Computed values

- orthorhombic ordered W₀.₅Mo₀.₅O₃ in No. 25: DFT (r2SCAN) (remark: doubtful) directional harmonic mean hole mass ⟨1/mh*⟩⁻¹ 1.633 mₑ
- TiSSe, sheet: DFT-PBE computed Eg 0.47 eV
- rhombohedral Pb₂NCl in No. 166, at 3 GPa: DFT-PBE average DOS within approximately ±0.2 eV of the Fermi level 0.122 states/eV per atom
- tetragonal Mg₂Ni₃Pd₃N₂ in No. 99: DFT-PBE crystallographic density Dx 7.369 g cm⁻³, average nearest-neighbor distance ⟨dNN⟩ 2.123 angstrom, a 4.022 angstrom, unit-cell edge length c 7.970 angstrom, ⟨d⟩ from the Mg site to its 12 NNs 2.836 angstrom
- trigonal ordered Hg₀.₃₇₅Zn₀.₆₂₅S in No. 156: MACE-MPA-0 (machine-learned potential) volume 22.6 A^3/atom
- monoclinic ordered Cd₀.₆Hg₀.₂Zn₀.₂Se in No. 8, Cm order with 67% unlike pairs: DFT (r2SCAN) computed Eg 0.71 eV
- trigonal MoW₅N₆ in No. 156, +1.12% shear strain between [0001] and [1-100]: DFT-PBEsol average DOS within approximately ±0.4 eV of the Fermi level 0.661 states/eV per atom, strain energy 0.253 meV per atom, τ 0.635 GPa
- GaAlBi2 in P-4m2, on the lattice of GaAlSb2: optB88-vdW (remark: doubtful) elastic stiffness constant C44 22.53 GPa, Poisson's ratio νH in the Hill approximation 0.363, aggregate compressional wave velocity VP 3.396 km/s, polycrystalline shear wave velocity 1.574 km/s, Debye temperature from elastic constants 169.3 K
- tetragonal Ni₂KSe₂ in No. 139: DFT (LDA) average DOS within approximately ±0.2 eV of the Fermi level 1.056 states/eV per atom
- tetragonal ordered CdSe₀.₂Te₀.₈ in No. 139, at 4 GPa: revTPSS computed Eg 0.00 eV [measured: CdSe0.2Te0.8 (alloy, F-43m) at ambient pressure: band gap = 1.43 eV (photoluminescence)]
- trigonal ordered W₀.₂₅Mo₀.₇₅N in No. 164, -1.5% uniaxial strain along [0001]: DFT (r2SCAN) volume 10.0 A^3/atom
- antifluorite beryllium carbide, -0.75% uniaxial strain along [111]: TPSS directional harmonic mean hole mass ⟨1/mh*⟩⁻¹ 0.314 mₑ